crystal; symmetry; system; functional; remark; CBM depth below vacuum [eV]; experiment
InSb₃Te₆; Cm; 2D slab, 2-layer slab; PBE+D3; doubtful; 4.29; -
MgSnP₂(110) surface; I4̄2d; 6.3 Å thick layer; DFT (PBE); -; 4.67; -
InGaSe2; P63mc; sheet, 1 layer; r²SCAN+D3(BJ); doubtful; 4.33; -
zinc-blende SiGe(110) surface; -; H-capped slab of thickness 7.9 Å; hybrid DFT (HSE06); -; 3.09; -
Ga₅P₂As₃(010) surface; Cm; 7.9 Å thick layer; HSE06@PBE; -; 3.78; -
AgLiCl₂(101̄0) surface; R3̄m; 7.5 Å thick layer; DFT (LDA); -; 4.46; -
Ga₂AlN₃(112̄0) surface; P3m1; 4.7 Å thick layer; HSE06@PBE; -; 3.76; -
Ga₄AlP₅(100) surface; Imm2; 7.8 Å thick layer; DFT (LDA); -; 4.28; -
InAlPBi(112̄0) surface; R3m; 6.5 Å thick layer; DFT (PBEsol); -; 4.67; -
beta-InSe; -; 2D slab, 2-layer slab; r²SCAN+rVV10; -; 4.43; InSe (layered, R3m): electron affinity = 4.45 eV (few layers)
CdI2-type SnSe₂; -; 2D slab, 3-layer slab; HSE06@PBE; -; 5.14; SnSe2 (P-3m1): electron affinity = 5.18 eV (n-type)
Cd₂SeTe(112̄0) surface; P3m1; 6.8 Å thick layer; DFT (r2SCAN); -; 3.85; -
Ga₂TeSe; P3m1; 2D slab, 2-layer slab; HSE06@PBE; -; 3.66; -
wurtzite MgO; P63mc; (11-20) surface, 6.6 Å film; r²SCAN+D4; -; 2.15; MgO (rocksalt, Fm-3m): electron affinity = 0.85 eV (300 K)
Cu₂GeSe₃(010) surface; Cc; 17.6 Å thick layer; SCAN; -; 4.84; -
Cd₂ZnS₂Se(100) surface; I4̄m2; 6.1 Å thick layer; DFT (LDA); -; 4.37; -